compound & space group & system & functional & remark & highest zone-center phonon frequency [cm⁻¹] & lab value \\
\hline
Pb$_{2}$ScSbO$_{6}$ & Fm-3m & - & MACE-MPA-0 (machine-learned potential) & without LO-TO splitting & 747 & - \\
ZnCdLi$_{2}$P$_{2}$ & R3m & -1% biaxial strain in the (0001) plane & PBEsol & without LO-TO splitting & 393 & - \\
rocksalt AgI & - & - & PBE+D3 & without LO-TO splitting & 55 & AgI (P63mc): highest zone-centre phonon 112 cm⁻¹ (nanostructure, Raman scattering) \\
CaTeO$_{4}$ & P6$_{2}$22 & - & MACE-MPA-0 (machine-learned potential) & without LO-TO splitting & 795 & - \\
Li$_{2}$AgSb & Fm-3m & - & r²SCAN & doubtful; without LO-TO splitting & 311 & - \\
In2TeSe & R3m & - & vdW-DF-C09 & without LO-TO splitting & 214 & - \\
Cu$_{5}$Co$_{6}$Ru$_{3}$ & P3m1 & - & PET-OMat-S (machine-learned potential) & without LO-TO splitting & 282 & - \\
B1 AlN & - & - & LDA & without LO-TO splitting & 482 & AlN (F-43m): highest zone-centre phonon 646 cm⁻¹ (film, infrared spectroscopic ellipsometry) \\
wurtzite CuCl & P6$_{3}$mc & -2% uniaxial strain along [1-100] & GFN1-xTB (tight binding) & without LO-TO splitting & 257 & unstrained CuCl (F-43m): highest zone-centre phonon 166 cm⁻¹ (4.2 K, inelastic neutron scattering) \\
SnZrS$_{4}$ & - & 2D form, +2.4% uniaxial strain in its plane, at right angles to a shortest lattice vector, other dimensions held & PET-MAD-S 1.6 (machine-learned potential) & without LO-TO splitting & 344 & - \\
In$_{3}$Sc$_{3}$YN$_{7}$ & I4mm & - & PET-OMat-S (machine-learned potential) & without LO-TO splitting & 618 & - \\
Al$_{2}$RhCo & P4/mmm & - & PET-OMat-S (machine-learned potential) & without LO-TO splitting & 365 & - \\
GaAl6As7 & I-4m2 & - & PET-OMat-S+D3(BJ) (machine-learned potential) & without LO-TO splitting & 397 & - \\
CdZrH$_{3}$ & Cmcm & - & SevenNet-l3i5 (machine-learned potential) & without LO-TO splitting & 1709 & - \\
GaBP$_{2}$ & P-4m2 & - & LDA & without LO-TO splitting & 680 & - \\
Al$_{2}$BiLuO$_{6}$ & Fm-3m & - & PBE & without LO-TO splitting & 822 & - \\
rutile GeO2 & P42/mnm & - & optB88-vdW & without LO-TO splitting & 786 & highest zone-centre phonon 870 cm⁻¹ (rutile, single crystal, nonpolarized backscattering Raman) \\
WO3 & P4/nmm & -0.75% biaxial strain in the (001) plane & PET-OMat-S (machine-learned potential) & without LO-TO splitting & 1021 & - \\
Ga$_{8}$N$_{5}$P$_{3}$ & P3m1 & - & PET-OMat-S (machine-learned potential) & without LO-TO splitting & 630 & - \\
SnGe$_{5}$C$_{2}$ & P3m1 & - & GFN1-xTB (tight binding) & without LO-TO splitting & 706 & - \\
GeSiO4 & Cmmm & +1.5% biaxial strain in the (001) plane & PBEsol & without LO-TO splitting & 843 & - \\
InSc$_{4}$N$_{5}$ & C2/m & - & LDA & without LO-TO splitting & 611 & - \\
NbP & I41md & - & PBE & without LO-TO splitting & 383 & highest zone-centre phonon 389.2 cm⁻¹ (non-centrosymmetric body-centred tetragonal (NbAs type), single crystal, 300 K, polarized micro-Raman) \\
D019 Ti3Ga & P63/mmc & +0.75% biaxial strain in the (0001) plane & r²SCAN & without LO-TO splitting & 291 & - \\